DFT results

Compound	Symmetry	Case	Method	Remark	Cell volume per atom [Å3/atom]	experiment
wurtzite BN	-	+1.2% uniaxial strain along [11-20]	DFT (PBEsol)	-	5.9	unstrained BN (F-43m): volume 5.91 Å³/atom (diffraction)
Ti5W4	P-3m1, trigonal	-	PET-MAD-S 1.6 (machine-learned potential)	-	16.2	-
Pt2Si	I4/mmm	-	SevenNet-l3i5 (machine-learned potential)	doubtful	15.8	volume 15.49 Å³/atom (diffraction)
beta-BeO	-	+4.5% biaxial strain in the (110) plane	r2SCAN+D3(BJ)	-	7.5	unstrained BeO (P42/mnm): volume 6.97 Å³/atom (diffraction)
MgTiIrPt	I-4m2, tetragonal	-	r2SCAN+SOC	-	15.0	-
Ta3Nb4	I4/mmm, tetragonal	-1.5% biaxial strain in the (110) plane	HSEsol	-	17.3	-
cubic perovskite CsHgF3	-	-1.2% biaxial strain in the (111) plane	r2SCAN meta-GGA	-	19.3	unstrained CsHgF3 (Pm-3m): volume 19.09 Å³/atom (diffraction)
SnWS4	P2/m, monoclinic	-	BEEF-vdW	-	23.5	-
InGa2Al3P6	P3m1	-	DFT-LDA	-	20.7	-
CrF6	R-3, rhombohedral	at 2 GPa	rVV10	-	11.6	-
In3AlP4	I-42m, tetragonal	-2.4% biaxial strain in the (100) plane	r2SCAN meta-GGA	-	23.7	-
MgSc2Ga	Fm-3m, cubic	-	HSE06 hybrid DFT	-	20.2	-
Rb3YCl6	R-3, rhombohedral	-	SevenNet-0 (machine-learned potential)	-	36.4	-
SrMoF6	P312, trigonal	-	r2SCAN meta-GGA	-	16.8	-
Ca2La4CoNi3	Cm, monoclinic	-	DFT (PBEsol)	-	25.1	-
Sc2CrN3	C2/m, monoclinic	-	PET-OMat-S (machine-learned potential)	-	10.7	-